{"compound": "BaMg3Se4", "space_group": "Pm-3m", "method": "vdW-DF3-opt1", "volume per atom [A^3/atom]": 25.6}
{"compound": "Zn4Se2STe", "space_group": "No. 6", "method": "PET-OMat-S (machine-learned potential)", "Debye characteristic temperature from elastic data [K]": 260.3}
{"compound": "TiIrCoGe", "space_group": "No. 119", "method": "AM05", "remark": "doubtful: it includes the strain energy of another functional's geometry", "E_f [eV/atom]": -0.61}
{"compound": "K3AlP2", "space_group": "Ibam", "method": "GGA-PBEsol", "aggregate shear-wave velocity VS [km/s]": 2.585, "Debye characteristic temperature from elastic data [K]": 280.2}
{"compound": "LiMgHgSb", "space_group": "No. 216", "method": "GGA-PBEsol", "remark": "without LO-TO splitting", "highest Γ-point phonon frequency [1/cm]": 217}
{"compound": "In4AlP5", "space_group": "R3m", "method": "GFN1-xTB (tight binding)", "C44 [GPa]": 23.65, "Poisson's ratio νH in the Hill approximation": 0.329, "estimated Vickers hardness (empirical correlation) [GPa]": 3.953, "polycrystalline longitudinal sound velocity [km/s]": 4.947, "aggregate shear-wave velocity VS [km/s]": 2.500, "Debye characteristic temperature from elastic data [K]": 283.8}
{"compound": "ZrVGe", "space_group": "No. 129", "method": "AM05", "DOS within ~0.4 eV of EF [states/eV per atom]": 0.519}
{"compound": "In3P2As", "space_group": "Imm2", "method": "GGA-PBEsol", "volume per atom [A^3/atom]": 26.2}
{"compound": "SrAg2PbGe", "space_group": "No. 5", "method": "r2SCAN+rVV10", "volume per atom [A^3/atom]": 23.9}
{"compound": "wurtzite indium monoantimonide", "space_group": "No. 186", "system": "ε_[0001] = +1.5%, uniaxial", "method": "r²SCAN", "strain energy [meV atom⁻¹]": 1.875, "axial stress under uniaxial loading (tensile positive) [GPa]": 1.127}
{"compound": "columbium (Nb)", "space_group": "No. 70", "system": "-0.75% isotropic strain within the (010) plane", "method": "GGA-PBEsol", "a-axis lattice constant [angstrom]": 2.712, "lattice parameter b [angstrom]": 5.388, "lattice parameter c [angstrom]": 9.709, "mass per unit volume [g/cc]": 8.699, "mean nearest-neighbour distance [angstrom]": 2.712, "shortest Nb nearest-neighbour distance [angstrom]": 2.712, "experimental value": "unstrained Nb (bcc, Im-3m): density 8.6 g/cm³ (293 K)"}
{"compound": "SiO2", "space_group": "Ibam", "method": "r²SCAN", "remark": "without LO-TO splitting", "highest Γ-point phonon frequency [1/cm]": 1230, "experimental value": "SiO2 (rutile (stishovite), P42/mnm): highest zone-centre phonon 967 cm⁻¹ (Raman scattering)"}
{"compound": "SrYAg2", "space_group": "No. 123", "method": "MS-B86bl", "E_f [eV/atom]": -0.31}
{"compound": "molybdic anhydride (MoO3)", "space_group": "No. 173", "method": "HSE", "lowest optical phonon frequency at Γ (imaginary shown as negative) [1/cm]": 149.8}
{"compound": "La2Y2PSbBi2", "space_group": "No. 10", "system": "-1.2% isotropic strain within the (100) plane", "method": "GGA-PBEsol", "lowest optical phonon frequency at Γ (imaginary shown as negative) [1/cm]": 53.88}
{"compound": "antiperovskite Ca3SnO", "space_group": "No. 221", "system": "ε_[111] = -1.5%, uniaxial", "method": "r²SCAN", "remark": "without LO-TO splitting", "highest Γ-point phonon frequency [1/cm]": 305}
{"compound": "V2PdN", "space_group": "No. 160", "method": "GGA-PBEsol", "volume per atom [A^3/atom]": 11.3}
{"compound": "CaSb2TiO6", "space_group": "R3", "method": "GGA-PBEsol", "volume per atom [A^3/atom]": 14.4}
{"compound": "BaAuBSe3", "space_group": "No. 12", "system": "under 6 GPa pressure", "method": "GGA-PBEsol", "remark": "doubtful: the gap is so narrow that the bands may be crossed or inverted", "calculated minimum direct band gap [eV]": 0.229}
{"compound": "Zr3HfCN3", "space_group": "No. 107", "method": "r²SCAN", "mass per unit volume [g/cc]": 8.615, "mean nearest-neighbour distance [angstrom]": 2.281, "a-axis lattice constant [angstrom]": 4.600, "lattice parameter c [angstrom]": 9.223, "⟨dNN⟩ (Zr site, 6-fold coordination) [angstrom]": 2.306}
{"compound": "K2PdSe2", "space_group": "No. 71", "method": "r²SCAN", "one-third of the trace of the high-frequency dielectric tensor": 5.876, "n∞ (orientational average)": 2.424}
{"compound": "CoNiAl2", "space_group": "P4/mmm", "method": "GGA-PBEsol", "lowest optical phonon frequency at Γ (imaginary shown as negative) [1/cm]": 153.7}
{"compound": "Li2TiN2", "space_group": "P-3m1", "method": "QSGW", "calculated Eg [eV]": 2.20}
{"compound": "FeBiO4", "space_group": "No. 65", "method": "HSE", "max. atomic spin moment ms [μB]": 4.219}
{"compound": "MgIr2", "space_group": "No. 227", "method": "MACE-MPA-0 (machine-learned potential)", "lowest optical phonon frequency at Γ (imaginary shown as negative) [1/cm]": 11.04}
{"compound": "NaHg2GaTe4", "space_group": "No. 121", "method": "GGA-PBEsol", "remark": "without LO-TO splitting", "highest Γ-point phonon frequency [1/cm]": 202}
{"compound": "La2InGa", "space_group": "No. 123", "method": "GGA-PBEsol", "E_f [eV/atom]": -0.54}
{"compound": "indium monophosphide (InP)", "space_group": "No. 36", "method": "rMS-RPBEl", "calculated Eg [eV]": 0.86, "experimental value": "InP (phase not stated): band gap 1.35 eV (direct, unstrained)"}
{"compound": "SrIn2SnO6", "space_group": "R3", "method": "r²SCAN", "remark": "doubtful", "hole effective mass (harmonic mean over directions) [m₀]": 3.523}
{"compound": "OsRuFe2P8", "space_group": "C2/m", "system": "+2% uniaxial strain along [001], other dimensions held", "method": "HSE", "mean nearest-neighbour distance [angstrom]": 2.264, "shortest Fe nearest-neighbour distance [angstrom]": 2.266, "longest Fe bond length in the first coordination shell [angstrom]": 2.278}
{"compound": "Li2CdSiSe4", "space_group": "No. 82", "method": "PET-OMat-S+D3(BJ) (machine-learned potential)", "volume per atom [A^3/atom]": 23.5}
{"compound": "Ta3Mo", "space_group": "Immm", "method": "SevenNet-0 (machine-learned potential)", "E_f [eV/atom]": -0.17}